Simulation summary

When Na₃Ag₂AuC₆ [C2/m] is calculated with optB88-vdW, the theoretical bandgap is 1.13 eV.
When L12 NbCo₃ is calculated with r²SCAN (remark: without LO-TO splitting), the maximum zone-center phonon frequency (no LO-TO splitting) is 273 cm-1.
We ran MS-B86bl on cubic ZrPt₃ and found that its atomic volume is 16.0 A^3/atom. In the lab, ZrPt3 (Pm-3m) shows a volume of 15.88 Å³/atom (diffraction).
We ran PBEsol on Ta₂V₃Fe [R3̄m] (remark: without LO-TO splitting) and found that its maximum zone-center phonon frequency (no LO-TO splitting) is 415 cm-1.
When Al₂B₃N₅ [I4̄m2] (+1% biaxial strain in the (100) plane) is calculated with HSE06, the theoretical bandgap is 3.73 eV.
When K₂MgSnSe₄ [I4̄] is calculated with PET-OMAD-S (machine-learned potential), the E_form is -0.94 eV/atom.
When Zr₃N₄ [R3̄m] is calculated with r²SCAN, the a-axis lattice constant is 3.434 Å, the c lattice constant is 25.36 Å, the ρ_calc is 6.339 g cm⁻³, the average distance from each atom to its closest neighbor is 2.152 Å, the shortest bond length from Zr to its first coordination sphere is 2.052 Å and the longest Zr–X distance (X = first-shell neighbor) is 2.286 Å. Experimentally, Zr3N4 (cubic (c-Zr3N4), I-43d) has a density of 7.15 g/cm³.
When NaAgPtCl₆ [P312] is calculated with HSE06, the theoretical lowest direct band-gap energy E_dir is 2.651 eV.
When HgMg₄Se₂Te₃ [R3m] is calculated with SevenNet-0 (machine-learned potential) (remark: without LO-TO splitting), the maximum zone-center phonon frequency (no LO-TO splitting) is 263 cm-1.
When CsBa₂O₆I [R3] is calculated with PBEsol, the E_form is -1.76 eV/atom.
When Cd5SeTe4 [R3m] (-2% biaxial strain in the (0001) plane) is calculated with PBEsol, the lowest zone-centre optic mode frequency (negative when imaginary) is 20.12 cm-1.
When LaBrI2 [Cmcm] (+1.5% biaxial strain in the (010) plane) is calculated with r2SCAN+D3(BJ) (remark: without LO-TO splitting), the maximum zone-center phonon frequency (no LO-TO splitting) is 159 cm-1.
When BaCaP₂As₂ [P1̄] is calculated with MACE-MPA-0 (machine-learned potential), the E_form is -0.69 eV/atom.
When CuIn₃N₂S₂ [P4̄m2] is calculated with LAK, the atomic volume is 19.0 A^3/atom.
When MnMg₃Se₄ [P4̄2m] is calculated with r2SCAN+rVV10 (remark: doubtful: it includes the strain energy of another functional's geometry), the E_form is -1.31 eV/atom.
When CaPdTe [F4̄3m] is calculated with r2SCAN-L, the harmonic mean of the directional hole effective masses is 0.129 m0.
When TaAg₂In [P4mm] is calculated with HSE06, the theoretical bandgap is 0.00 eV.
We ran r²SCAN on KNaBa₂Br₆ [R3] and found that its a-axis lattice constant is 8.055 Å, its c lattice constant is 21.09 Å, its ρ_calc is 3.430 g cm⁻³, its average distance from each atom to its closest neighbor is 3.078 Å, its shortest bond length from Ba to its first coordination sphere is 3.192 Å and its longest Ba–X distance (X = first-shell neighbor) is 3.270 Å.
We ran PBEsol on W₂Si [I4/mcm] (remark: without LO-TO splitting) and found that its maximum zone-center phonon frequency (no LO-TO splitting) is 499 cm-1.
We ran BEEF-vdW on GaAl4P5 [I-4] (+1.6% biaxial strain in the (001) plane, other dimensions held) and found that its ΔE vs. the undeformed cell is 5.937 meV atom⁻¹ and its mean in-plane stress σ_∥ (positive = tensile) is 2.800 GPa.
We ran PBEsol on TiTa₃Si₂ [Fmm2] and found that its electronic DOS in a window of about ±0.2 eV centered on the Fermi energy is 0.612 states/eV per atom, its Hill shear modulus is 126.9 GPa, its E_Hill is 316.6 GPa, its Poisson's ratio (Hill) is 0.247, its longitudinal wave velocity of the polycrystalline aggregate is 5.741 km s⁻¹ and its aggregate shear-wave velocity V_S is 3.328 km s⁻¹.
We ran r²SCAN on HfCuSi₂ [P4/nmm] (+2.4% biaxial strain in the (001) plane) and found that its atomic volume is 15.4 A^3/atom.
We ran PET-OMat-S (machine-learned potential) on GaAl6P2As5 [R3m] and found that its E_form is -0.49 eV/atom.
We ran PBEsol on VRh₂ [Cmcm] and found that its Debye temperature derived from elastic moduli is 446.4 K.